Simulation summary

## Ti3Cr3S (Cm), +2.4% biaxial strain in the (010) plane
GGA-PBEsol results
calculated band gap: 0.00 eV

## CaSrF₄ (P4/mmm)
PBE+D3(BJ) results
remark: doubtful: it includes the strain energy of another functional's geometry
energy of formation: -3.96 eV per atom

## Ga₂Fe₃V₃C₂ (P4̄m2)
MACE-MPA-0 (machine-learned potential) results
shear modulus (Hill average): 90.94 GPa
Young's modulus (Hill average): 236.2 GPa
elastic constant C11: 362.9 GPa
elastic constant C12: 114.5 GPa
elastic constant C13: 113.3 GPa
elastic constant C33: 351.9 GPa

## WTi3Se2Te6 (P3m1)
rev-vdW-DF2 results
calculated band gap: 0.00 eV

## SnHfPb₂O₆ (I4mm), at 4 GPa
AM05 results
mean electron mass: 0.30 electron masses

## SnO₂ (Fd3̄m)
r²SCAN results
density: 2.898 g/cm³
mean distance to the nearest neighbour: 1.914 Å
lattice constant a: 8.840 Å
mean distance from the Sn site to its 4 nearest neighbours: 1.914 Å
expt.: SnO2 (tetragonal, P42/mnm): density = 6950 kg/m³, or 6.95 g/cm³ (293 K)

## antiperovskite Ca3PbO (Pm-3m)
rSCAN results
remark: doubtful: the differences between the cells may be largely numerical noise or rounding
lowest optical phonon at the zone centre (negative if imaginary): 71.50 cm⁻¹

## MoTi (Cmmm)
LDA results
volume: 15.0 Å³ per atom

## NbSiC₂ (P6₃mc)
GGA-PBE results
density of states within about 0.2 eV of the Fermi level: 0.425 states/eV per atom

## PbSe (Fm3̄m), on the lattice of PbS
LDA results
bulk modulus: 92 GPa
expt.: PbSe (rock salt, Fm-3m): bulk modulus = 47.9 GPa (298 K, high-pressure neutron powder diffraction)

## cubic ZrO₂
LAK results
calculated smallest direct gap: 4.357 eV
expt.: ZrO2 (monoclinic, P21/c): smallest direct gap = 5.3 eV (electron energy loss spectroscopy)

## sinoite (Si₂N₂O), +1% uniaxial strain along [001]
GGA-PBE results
static permittivity: 6.2
expt.: unstrained Si2N2O (orthorhombic, Cmc21): static permittivity = 6.1 (ceramic, sintered with Li2O additive)

## TlBi (R-3m)
PET-MAD-S 1.6 (machine-learned potential) results
volume: 31.6 Å³ per atom

## Sn₂Te₃S (Cm), -3% biaxial strain in the (010) plane
r2SCAN+D3(BJ) results
longest distance from Te to its first shell of neighbours: 3.642 Å
strain normal to the (010) plane: 2.785 %

## MoWO₆ (P2₁)
LDA results
calculated band gap: 1.33 eV

## In₂SeS (P6̄m2), P-6m2 order with 33% unlike pairs
HSE06@PBE results
calculated band gap: 1.15 eV